Zn2MoO4(TeO3) (P21): calculated and measured properties

Density
- calculated, DFT-r2SCAN: 4.96 g/cm³
- calculated, DFT-HSE06: 4.82 g/cm³
- measured: 4.978 g/cm³ (monoclinic, from X-ray cell)

Volume
- calculated, r2SCAN+rVV10: 13.74 Å³/atom
- calculated, vdW-DF2: 15.62 Å³/atom
- calculated, DFT-r2SCAN: 14.18 Å³/atom
- calculated, AM05: 14.46 Å³/atom
- calculated, PBE+U: 15.09 Å³/atom
- calculated, DFT-PBE: 15.07 Å³/atom
- calculated, HSEsol: 13.93 Å³/atom
- calculated, r2SCANh: 14.11 Å³/atom
- calculated, DFT-PBEsol: 14.12 Å³/atom
- calculated, DFT-HSE06: 14.6 Å³/atom
- calculated, r2SCAN0: 14.02 Å³/atom
- calculated, B3LYP: 15.2 Å³/atom
- calculated, DFT (LDA): 13.25 Å³/atom
- calculated, PBE0: 14.57 Å³/atom
- measured: 14.14 Å³/atom (293 K, diffraction)